rhombohedral Hg4SrZn3O8 (R-3m, No. 166)
functional: HSE06
volume: 15.1 Å³/atom

Cs2K2ZnBiSb (R3m)
functional: SevenNet-0 (machine-learned potential)
volume: 51.6 Å³/atom

cubic RhCoZnSn (F-43m, No. 216)
functional: PBEsol
volume: 13.9 Å³/atom

Ta2W2Ir (I4/mmm)
functional: r²SCAN
volume: 16.4 Å³/atom

monoclinic La2YIn3S6 (C2/m, No. 12)
functional: r²SCAN
volume: 27.9 Å³/atom

tetragonal PtAl2In2Ga (P-4m2, No. 115)
functional: PBEsol
volume: 20.2 Å³/atom

tetragonal barium molybdate
functional: r²SCAN
volume: 16.8 Å³/atom
experiment: volume = 16.67 Å³/atom (298 K, diffraction)

orthorhombic HfAgAu7 (Fmm2, No. 42)
functional: PBEsol
volume: 17.3 Å³/atom

orthorhombic Ca2AuGa (Amm2, No. 38)
functional: r²SCAN
volume: 25.8 Å³/atom

Sc3Ir2Sn (P4/mmm)
functional: r²SCAN
volume: 18.8 Å³/atom

orthorhombic Cs3RbGe2Cl6Br2 (Amm2, No. 38)
functional: PET-OMAD-S (machine-learned potential)
volume: 33.3 Å³/atom

Pd4Te (Fdd2)
functional: PET-OMat-S (machine-learned potential)
volume: 16.9 Å³/atom